First-principles data

With DFT-r2SCAN, we obtain for Cu5 Ga1 Zn4 [P4/mmm, tetragonal] a volume of 12.6 Å³/atom.
With DFT-r2SCAN, we obtain for Au12 Mg3 Mn1 [P4/mmm, tetragonal] a volume of 17.2 Å³/atom.
Calculations on Ce1 Pd1 Sn1 [Pnma, orthorhombic] with DFT-r2SCAN yield a volume of 23.8 Å³/atom. In experiments on Ce1 Pd1 Sn1 (Pnma), the volume is 23.61 Å³/atom (diffraction).
With DFT-r2SCAN, we obtain for Dy2 O2 Te1 [I4/mmm, tetragonal] a volume of 19.0 Å³/atom. As measured, Dy2 O2 Te1 (I4/mmm) has a volume of 19.09 Å³/atom (diffraction).
With DFT-r2SCAN, we obtain for Nb6MnAl [Pm-3] a volume of 17.3 Å³/atom.
With r²SCAN+rVV10, we obtain for K3 Pa2 Pu1 Se6 [C2/m, monoclinic] a volume of 29.2 Å³/atom.
With DFT-r2SCAN, we obtain for Ni1 P2 Y1 [I4̄m2, tetragonal] a volume of 16.6 Å³/atom.
With r²SCAN+rVV10, we obtain for Ba1 Hg3 Sb1 [I4mm, tetragonal] a volume of 29.4 Å³/atom.
With DFT-r2SCAN, we obtain for Fe7 Ge4 [Cmcm, orthorhombic] a volume of 12.9 Å³/atom.
Calculations on GdAgTe2 [P-421m] with r²SCAN+rVV10 yield a volume of 29.8 Å³/atom.
Calculations on RbLiPaBr6 [P-31c] with r²SCAN+rVV10 yield a volume of 36.3 Å³/atom.
Calculations on Cs4 Pa3 S12 U1 [Im3̄m, cubic] with r²SCAN+rVV10 yield a volume of 29.0 Å³/atom.
With DFT-r2SCAN, we obtain for LaRh2SnSb [P4/nmm] a volume of 21.7 Å³/atom.
Calculations on C₁₅H₆F₄INO [P2₁, monoclinic] with r²SCAN+rVV10 yield a volume of 11.4 Å³/atom.
Calculations on Pt1 Rh5 Sc6 [Cmmm, orthorhombic] with DFT-r2SCAN yield a volume of 16.7 Å³/atom.
Calculations on Bi1 Sn1 Ti1 [Fddd, orthorhombic] with DFT-r2SCAN yield a volume of 23.2 Å³/atom.